hcp Au (P63/mmc), +0.8% biaxial strain in the (11-20) plane / PBE+D3 / volume 17.2 Å³ per atom; vs experimental value: unstrained Au (P63/mmc): volume = 17.77 Å³/atom (diffraction)
Co₄YLaP₄ (C2/m), +2% biaxial strain in the (001) plane / SevenNet-0 (machine-learned potential) / volume 15.0 Å³ per atom
ScYN₂ (P4/mmm), -1.5% uniaxial strain along [100] / DFT (PBE) / volume 13.1 Å³ per atom
MoTiN₂ (P-6m2), -1.5% biaxial strain in the (0001) plane / PET-MAD-S 1.6 (machine-learned potential) / volume 9.7 Å³ per atom
Hg₃ZnSe₄ (P-43m) / DFT (PBEsol) / volume 27.1 Å³ per atom
A15 Ta₃Ge / PET-OMAD-S (machine-learned potential) / volume 16.7 Å³ per atom
Pd2Ge (P63/mmc) / DFT (PBEsol) / volume 14.6 Å³ per atom
WAsI (P-6m2) / rev-vdW-DF2 / volume 21.5 Å³ per atom
Hg₅S₃Se₂ (R3m) / Stillinger-Weber (force field) / volume 26.3 Å³ per atom
tetragonal SnO / DFT-LDA / volume 16.7 Å³ per atom; vs experimental value: volume = 17.48 Å³/atom (diffraction)
AuAg₃Mg₄ (Im-3m), -0.75% biaxial strain in the (001) plane / r2SCAN meta-GGA (remark: doubtful: the k-mesh, or the interpolation on it, may be too coarse) / volume 17.7 Å³ per atom
cubic double perovskite InCs₂SbBr₆, -1% biaxial strain in the (111) plane / r2SCAN meta-GGA / volume 39.5 Å³ per atom
SiSn (Pm-3m) / MACE-MPA-0 (machine-learned potential) / volume 21.4 Å³ per atom
21R-SiC (R3m) / DFT (PBEsol) / volume 10.3 Å³ per atom; vs experimental value: SiC (P3m1): volume = 10.34 Å³/atom (diffraction)
CrNbS4 (Cmmm) / DFT (PBEsol) / volume 18.3 Å³ per atom
NbTiHf₂O₈ (P2) / CHGNet 0.3.0 (machine-learned potential) / volume 13.5 Å³ per atom